DFT results

With HSE06 hybrid DFT, we obtain for Cs2ZnCl4F (P4/mmm) a calculated E_gap of 0.00 eV.
With HSE06 hybrid DFT, we obtain for Sr2Ni2Ru2Si3Ge (C2) (+1.5% biaxial strain in the (001) plane, other dimensions held) a calculated E_gap of 0.00 eV.
With PBEsol+DMFT, we obtain for VF2Cl2 (P2/c) a calculated E_gap of 0.00 eV.
With HSE06 hybrid DFT, we obtain for CsHgInBr6 (P312) (on the lattice of CsHgInCl6) a calculated E_gap of 3.66 eV.
With CAM-B3LYP, we obtain for AlB3N4 (P-43m) (-1.5% uniaxial strain along [111]) a calculated E_gap of 8.28 eV.
Calculations on MoAlO4 (Cmmm) (on the lattice of MoInO4) with HSE06 hybrid DFT yield a calculated E_gap of 1.98 eV.
Calculations on CaMgAsI (R-3m) with r2SCAN+rVV10 yield a calculated E_gap of 2.20 eV.
With MGGAC, we obtain for Y2S2Se (R-3m) a calculated E_gap of 3.11 eV.
Calculations on ZnSc2SnN4 (I-4) (on the lattice of ZnAl2SnN4) with SCAN0 yield a calculated E_gap of 4.80 eV.
Calculations on RaS2 (C2/c) (+0.8% biaxial strain in the (001) plane) with HSE06 hybrid DFT yield a calculated E_gap of 2.90 eV.
With HSE06 hybrid DFT, we obtain for WRu2Zn (Fm-3m) (at 5 GPa) a calculated E_gap of 0.00 eV.
With HISS, we obtain for BaCa2I6 (R-3m) (on the lattice of BaPb2I6) a calculated E_gap of 4.36 eV.
Calculations on Ti3Pt5 (P4/mmm) with HSE06 hybrid DFT yield a calculated E_gap of 0.00 eV.
Calculations on Bi4P2Se3S (Cm) with HSE06 hybrid DFT yield a calculated E_gap of 0.51 eV.
Calculations on SrAg2PbCl6 (R-3) (-1.5% uniaxial strain along [1-100]) with r2SCAN+rVV10 yield a calculated E_gap of 3.66 eV.
With HISS, we obtain for CuSc3N2S2 (P-4m2) (on the lattice of CuIn3N2S2) a calculated E_gap of 1.62 eV.
With HSE06+D3, we obtain for Te2P2S (R-3m) a calculated E_gap of 0.72 eV.
With DD-PBE0, we obtain for In3Al2N5 (Imm2) a calculated E_gap of 1.85 eV. In the lab, Al0.40In0.60N (alloy, P63mc) shows an optical gap of 2.3 eV (film, 298 K, apparent gap, high residual carrier concentration, optical transmittance).
Calculations on ZrMo2O8 (C2/m) with HSE12 yield a calculated E_gap of 4.81 eV.
Calculations on BaIr2Cu (R3m) with GGA-PBEsol yield a calculated E_gap of 0.00 eV.
With DD-RSH-CAM, we obtain for AlN (P42/mnm) (at 12 GPa) a calculated E_gap of 6.48 eV. Measurements on AlN (wurtzite, P63mc) at ambient pressure find a band gap of 5.9 eV (300 K).
Calculations on AgSb2Sn (P4mm) with WC yield a calculated E_gap of 0.00 eV.
Calculations on gamma-tungsten(VI) oxide (-3% uniaxial strain along [100], other dimensions held) with r2SCAN meta-GGA yield a calculated E_gap of 2.42 eV. Experimentally, WO3 (P21/c) has a band gap of 2.6 eV (n-type).
Calculations on Rb2KTcO4 (I-4) with r2SCAN0 yield a calculated E_gap of 3.19 eV.
With HSE06 hybrid DFT, we obtain for CdIr2Sn2 (P-3m1) (+3% biaxial strain in the (0001) plane) a calculated E_gap of 0.00 eV.
Calculations on YAu3B2 (P6/mmm) with HSE06 hybrid DFT yield a calculated E_gap of 0.00 eV.
Calculations on NaBC (P63/mmc) (+1.5% biaxial strain in the (0001) plane) with r2SCANh yield a calculated E_gap of 2.06 eV.
With MGGAC, we obtain for rock salt quicklime (Fm-3m) (+2% biaxial strain in the (110) plane) a calculated E_gap of 4.41 eV. In the lab, unstrained CaO (Fm-3m) shows a band gap of 7.0 eV.
Calculations on Ga5Al3P8 (R3m) with DFT-LDA yield a calculated E_gap of 1.29 eV.
Calculations on Sr2SSe (P4/mmm) (-2.25% biaxial strain in the (110) plane) with TASK yield a calculated E_gap of 3.76 eV.
Calculations on TiRhP (P-62m) with HSE06 hybrid DFT yield a calculated E_gap of 0.00 eV.
With HISS+SOC, we obtain for Ga5As2Sb3 (I-4m2) a calculated E_gap of 0.88 eV.